According to LDA, trigonal Sc2Ge2Te5 (space group P3m1, No. 156) (P3m1 site ordering, fraction of unlike pairs = 29%) (remark: doubtful: it includes the strain energy of another functional's geometry) has a formation energy of -0.64 eV/atom.
At the SevenNet-0+D3(BJ) (machine-learned potential) level, rhombohedral ordered RuGe0.75Si0.25 (space group R3, No. 146) shows a formation energy of -0.51 eV/atom.
According to r²SCAN, rhombohedral ordered Ge0.375Si0.625 (space group R3m, No. 160) (remark: doubtful: it includes the strain energy of another functional's geometry) has a formation energy of 0.02 eV/atom.
At the PET-OMat-S (machine-learned potential) level, tetragonal Pb3Si7 (space group I-4m2, No. 119) shows a formation energy of 0.18 eV/atom.
At the r²SCAN level, rhombohedral TiMoC (space group R3m, No. 160) shows a formation energy of -0.48 eV/atom.
According to LDA, rock salt nickel oxide (remark: not the ground state; doubtful: it includes the strain energy of another functional's geometry) has a formation energy of -0.70 eV/atom. When it is measured, the formation enthalpy is -58.4 kcal/mol (NaCl type, 298 K).
At the WC level, Al4HfGeSi2O14 (space group Cm) (remark: doubtful: it includes the strain energy of another functional's geometry) shows a formation energy of -2.78 eV/atom.
At the GGA-PBEsol level, Pd2Ni7Sn3 (space group P3m1) shows a formation energy of -0.22 eV/atom.
According to LDA, NaMgF3 (space group Cmcm) (started as Cmc21) (remark: doubtful: it includes the strain energy of another functional's geometry) has a formation energy of -3.46 eV/atom. In the lab, NaMgF3 (Pnma) shows a formation enthalpy of -1716 kJ/mol (298 K).
According to PET-OMAD-S (machine-learned potential), orthorhombic Ag3SBr (silver sulfide bromide) (space group Fmm2, No. 42) has a formation energy of -0.15 eV/atom.
According to PBE+D3(BJ), monoclinic Pt3Se2Te4 (space group C2/m, No. 12) (C2/m site ordering, fraction of unlike pairs = 50%) has a formation energy of -0.37 eV/atom.
At the GGA-PBE level, Cd4SSeTe2 (space group P4/mmm) shows a formation energy of -0.32 eV/atom.